First-principles data

* TlAgBi2Te4 (R-3m): r2SCAN+rVV10 atomic volume 31.8 Å³ per atom
* monoclinic Cs₃CuSeSiTe₃ (Cm, No. 8): r2SCAN atomic volume 40.6 Å³ per atom
* trigonal BaO₆PbTi₂ (P3m1, No. 156): r2SCANh atomic volume 13.0 Å³ per atom
* alpha-N₄Si₃: HSE06 atomic volume 10.4 Å³ per atom [experiment: volume = 10.49 Å³/atom (diffraction)]
* trigonal N₇Si₂Ti₄ (P3̄m1, No. 164): r2SCAN atomic volume 10.0 Å³ per atom
* monoclinic GaMg₃N₃ (P2/m, No. 10): HSEsol atomic volume 11.9 Å³ per atom
* In2PTe (P-3m1): r2SCAN+rVV10 atomic volume 30.7 Å³ per atom
* trigonal Cu₂Li₄Te₃ (P3̄m1, No. 164): r2SCAN+D4 atomic volume 20.8 Å³ per atom
* orthorhombic C₂GaHf₄In (Pmma, No. 51): r2SCAN atomic volume 16.9 Å³ per atom
* LiAlSi (F-43m): r2SCAN atomic volume 17.3 Å³ per atom [experiment: volume = 17.38 Å³/atom (diffraction)]
* orthorhombic BaO₆Sc₄ (Cmcm, No. 63): r2SCAN atomic volume 12.6 Å³ per atom
* YNb3O6 (P63/mcm): r2SCAN atomic volume 12.8 Å³ per atom